Co3Pd2, film with its surfaces parallel to the (001) planes, film thickness ~8 Å, {210}-oriented with respect to the parent cubic axes, Ag in place of the outermost Pd
functional: PBEsol
work function: 4.29 eV

TiSnSeS3, ultrathin sheet
functional: HSE06
remark: doubtful: the step to a band edge, which was taken from another method's bands, may not hold here
work function: 6.13 eV

orthorhombic Al2Cu (110) [#71], 11.3 Å slab
functional: LDA
work function: 4.19 eV

monoclinic Co2GeSi (001) [#4], 9.0 Å slab
functional: PBEsol
work function: 4.60 eV

rhombohedral Pb2TeS (11-20) [#166], 6.7 Å slab
functional: LDA
work function: 4.67 eV

AgAl [R-3m], (11-20) surface, 10.2 Å film
functional: PBE
work function: 4.26 eV

trigonal NiTeSe (11-20) [#156], 7.4 Å slab
functional: LDA
work function: 4.95 eV

orthorhombic FeNiB (110) [#69], 3.6 Å slab
functional: PBEsol
work function: 4.63 eV

orthorhombic ScTaB2 (110) [#31], 8.4 Å slab
functional: PBEsol
work function: 3.82 eV

MoP [P-6m2], (11-20) surface, 9.7 Å film
functional: PBE
work function: 4.55 eV

B2NP [R3m], (11-20) surface, 10.2 Å film
functional: PBE
work function: 4.74 eV

monoclinic Ti2GeSi3 (001) [#13], 8.6 Å slab
functional: PBEsol
work function: 3.92 eV

orthorhombic NiSi (nickel monosilicide) [#59], (010) facet, 6.5 Å slab
functional: vdW-DF2
work function: 4.77 eV
measured: NiSi (Pnma): work function = 4.82 eV

orthorhombic TiGeSi (010) [#44], 7.0 Å slab
functional: r2SCAN
work function: 4.31 eV

tetragonal TiVO4 (100) [#119], 7.5 Å slab
functional: PBE
work function: 4.67 eV

Ni (nickel), film with its surfaces parallel to the (001) planes, t ≈ 9 Å, outermost Ni atoms replaced with Ru
functional: PBEsol
work function: 5.31 eV

hexagonal LiFeN (11-20) [#186], 5.9 Å slab
functional: PBEsol
remark: doubtful
work function: 3.25 eV

SrSi, (100) film, about 9 Å thick, with Zr for the outermost Sr
functional: PBE
work function: 4.19 eV

Bi2Se3 (dibismuth triselenide), Sb-on-Se substitution (3-fold site) in a sheet, Sb doping level: 4.76%
functional: PBEsol
remark: doubtful
work function: 5.64 eV

orthorhombic Ti2Co4AgAl (100) [#65], 12.1 Å slab
functional: PBEsol
work function: 4.53 eV

YCl [R-3m], sheet, 2 layers
functional: LDA
work function: 4.89 eV

B2 LuAu (110) [#221], 14.8 Å slab
functional: r2SCAN
work function: 3.61 eV

VO2 (vanadium(IV) oxide), film with its surfaces parallel to the (100) planes, t ≈ 9 Å, outermost O atoms replaced with Se
functional: PBE+U
work function: 5.46 eV

tetragonal CrSi2 (chromium disilicide) [#139], (110) facet, 6.5 Å slab
functional: PBE
remark: doubtful
work function: 4.26 eV
measured: CrSi2 (C40, P6222): work function = 3.9 eV

rhombohedral Si2CGe (11-20) [#160], 10.0 Å slab
functional: revPBE
work function: 4.28 eV

rock salt manganous oxide (001), 4.3 Å slab
functional: optB88-vdW
remark: not the ground state
work function: 2.92 eV

monoclinic AuSe (gold monoselenide) [#12], (010) facet, 3.7 Å slab
functional: PBEsol
work function: 4.41 eV

NbSeTe [P63mc], sheet, 5 layers
functional: rev-vdW-DF2
remark: doubtful
work function: 5.42 eV

rhombohedral NiAl (nickel monoaluminide) [#166], (10-10) facet, 5.5 Å slab
functional: PBE
work function: 4.33 eV
measured: NiAl (Pm-3m): work function = 4.8 eV (single crystal, (110) face)

NaTl-type lithium aluminide (110), 6.7 Å slab
functional: PBE
work function: 4.06 eV

cubic zirconium(III) nitride (001), 9.1 Å slab
functional: BLYP
work function: 1.88 eV
measured: ZrN (Fm-3m): work function = 3.9 eV

dhcp aluminium (0001), 11.7 Å slab
functional: PBEsol
work function: 3.97 eV
measured: Al (phase not stated): work function = 4.2 eV (average over surfaces)